DFT results

Within hybrid DFT (HSE06), bunsenite (NiO) (using the r²SCAN-relaxed structure) (remark: on the structure from r²SCAN, of the electrons alone, at long wavelengths) is found to have a refractive index of 2.26 and an optical anisotropy Δn of 0.000. As measured, it has a refractive index of 2.37 (at 670.8 nm) and a size of the birefringence of 0.003 (at 590 nm, thin layer, single antiferromagnetic domain below Néel temperature, optic axis [111], approximate).

CsCl-type TlBr in Pm-3m was studied in MS2, where its enthalpy of formation equals -0.78 eV atom⁻¹. Experimentally, it has a formation enthalpy of -41.9 kcal/mol (298 K).

Within DFT (PBEsol), UAs₂ in P4/nmm is found to have a U spin moment of 1.30 μ_B. In experiments on it, the ordered moment is 1.6 μB (tetragonal, for U, neutron diffraction).

potassium red bronze (KMo₃O₉) was studied in PBE+D3, where its Mo spin moment equals 0.00 μ_B.

Within PBE+D3, Ba₂BiInSe₅ in Cmc2₁ is found to have a lattice parameter along the a axis of 4.318 Å, a unit-cell parameter b of 19.015 Å and a c of 13.130 Å. Measurements on Ba2BiInSe5 (Cmc21) find a = 4.328, b = 19.117, c = 13.181 Å (293 K, diffraction, on the paper's own axes).

rhombohedral BiFeO₃ was studied in DFT-LDA, where its C33 equals 150 GPa, its C44 equals 40.3 GPa and its C66 equals 42.6 GPa. Experiment gives it a C44 of 40 GPa (by acoustic pump-probe spectroscopy, on a single crystal).

Sr₂CuO₂Cl₂ in I4/mmm was studied in r2SCAN0, where its calculated smallest valence-to-conduction band separation at the same k-point equals 5.12 eV.

Within revTPSS, diaspore (AlO(OH)) in Pnma is found to have a shear modulus of a randomly oriented polycrystal of 114 GPa, a polycrystalline elastic modulus E of 273 GPa, an isotropic Poisson ratio ν of 0.199, a C11 of 326 GPa, a C12 of 91.6 GPa and a C13 of 75.5 GPa. Experimentally, it has a shear modulus of 117.2 GPa (by Brillouin spectroscopy, on a single crystal).

β-CdTeO3 in Pnma was studied in DFT (PBE), where its lattice parameter along the a axis equals 7.659 Å, its unit-cell parameter b equals 14.668 Å and its c equals 11.275 Å. Experiment gives it a = 7.458, b = 14.522, c = 11.046 Å (293 K, diffraction, on the paper's own axes).

Within rVV10, CrB-type YSi in Cmcm is found to have a cell volume per atom of 21.9 Å^3/atom.

Within hybrid DFT (HSE06), LuMnO₃ in P6₃cm is found to have a C33 of 360 GPa, a C44 of 109 GPa and a C66 of 61.0 GPa.

Within DFT (PBEsol), A-type Pr₂O₃ in P3̄m1 is found to have a cell volume per atom of 15.6 Å^3/atom. In experiments on Pr2O3 (P321), the volume is 15.40 Å³/atom (diffraction).

rock-salt NaBr (structure from r2SCAN with the rVV10 vdW correction) was studied in G0W0 from r2SCAN, plus r2SCAN's shift by spin-orbit coupling, where its calculated smallest valence-to-conduction band separation at the same k-point equals 7.14 eV. Experimentally, it has a band gap of 7.5 eV (NaCl structure, approximate value).

spinel CdCr2Se4 in Fd-3m was studied in DFT (r2SCAN), where its polycrystalline elastic modulus E equals 74.8 GPa, its isotropic Poisson ratio ν equals 0.331, its C11 equals 97.9 GPa, its C12 equals 61.4 GPa, its C13 equals 61.4 GPa and its C33 equals 97.9 GPa.

Within DFT (r2SCAN), EuBiW₂O₉ in Pnma is found to have a lattice parameter along the a axis of 32.385 Å, a unit-cell parameter b of 5.664 Å and a c of 3.994 Å. When it is measured, a = 32.295, b = 5.652, c = 3.985 Å (293 K, diffraction, on the paper's own axes).

Ba3Ta2Se9 in P21/c was studied in PBE+D3, where its enthalpy of formation equals -1.30 eV atom⁻¹.